formula  space group  system  theory  remark  ΔEf [eV/atom]  expt.
ferroelectric lithium tantalate  -  -  LAK  doubtful: it includes the strain energy of another functional's geometry  -3.05  formation enthalpy = -1416 kJ/mol (rhombohedral, powder, 298 K, oxide melt solution calorimetry with thermochemical cycle)
monoclinic Br2CdCl2Zn  Cm  sheet, 1 monolayer  PBE+D3(BJ)  -  -1.07  -
orthorhombic AlIn3Te4  Cmcm  -  PET-MAD-S 1.6 (machine-learned potential)  -  -0.44  -
orthorhombic CdInNi2Zr  Cmmm  -  LAK  doubtful: it includes the strain energy of another functional's geometry  -0.09  -
monoclinic Al3As2GaP2  Pm  -  LDA  -  -0.52  -
cubic nickel(II) sulfide  Fm-3m  -  PBE  -  -0.28  NiS (α): formation enthalpy = -82 kJ/mol
Ti3CoPt2GeSi2  Amm2  -  LDA  doubtful: it includes the strain energy of another functional's geometry  -0.90  -
rhombohedral LaNaOSe  R3m  -  SevenNet-0+D3(BJ) (machine-learned potential)  -  -2.21  -
orthorhombic Al2CoNi  Pmm2  -  PET-OMat-S (machine-learned potential)  -  -0.36  -
trigonal MgO6Zn5  P31m  -  PBE+D3  doubtful: it includes the strain energy of another functional's geometry  -1.63  -
NaBiSe2  Fd-3m  -  PBE  -  -0.74  -
monoclinic GaSb2ScSeTe5  Pm  -  r2SCAN  doubtful: it includes the strain energy of another functional's geometry  -0.52  -
orthorhombic BaO6SrTiZr  Pmm2  -  PBEsol  -  -3.32  -
HfTa2Nb2C5  Imm2  -  PBEsol  doubtful: it includes the strain energy of another functional's geometry  -0.74  -
NbCrC  P4/nmm  -  PBEsol  -  -0.42  -
orthorhombic silver sulfide  Cmcm  -  PBE  doubtful: it includes the strain energy of another functional's geometry  -0.04  Ag2S (α): formation enthalpy = -32.6 kJ/mol (298.15 K)
GeTe  Pnma  -  PBE  -  -0.08  GeTe (R3m): formation enthalpy = -7.8 kcal/mol (298 K)
CdZnCl4  C2/m  sheet, 1 layer  PBEsol+D3(BJ)  -  -1.21  -
tetragonal Hf5N6Ti  P4/mmm  -  PET-MAD-S 1.6 (machine-learned potential)  -  -1.91  -
rhombohedral C2NbSi  R3m  -  r2SCAN  -  0.02  -
monoclinic Au2Cs5Ge8Rb  Pm  -  LDA  -  -0.36  -
monoclinic yttrium niobate  P21  -  LAK  doubtful: it includes the strain energy of another functional's geometry  -3.44  -
tetragonal C2TaTi  P4/mmm  -  PBE  doubtful: it includes the strain energy of another functional's geometry  -0.82  -
TiSnSe4  P2/m  sheet, 1 layer  optB88-vdW  -  -0.60  -
monoclinic Co3GeHfSi3Ti  Pm  -  PBE  -  -0.46  -
BiAsS2I2  Pmc21  -  PBE+D3(BJ)  -  -0.48  -
tetragonal HfN3Zr2  I4/mmm  -  PBEsol  doubtful: it includes the strain energy of another functional's geometry  -1.96  -
triclinic GaN8Sc6Y  P-1  -  SevenNet-0 (machine-learned potential)  -  -1.67  -
monoclinic AgCo2Cu2  C2/m  -  PBEsol  -  0.27  -
monoclinic Ge2N8Si3Sn  Pm  -  SevenNet-l3i5+D3(BJ) (machine-learned potential)  -  -0.55  -
monoclinic AgBr4Ga  C2/m  -  PET-OMat-S+D3(BJ) (machine-learned potential)  -  -0.83  -
monoclinic titanium tetrachloride  P2/c  -  PET-MAD-S 1.6+D3(BJ) (machine-learned potential)  -  -1.88  -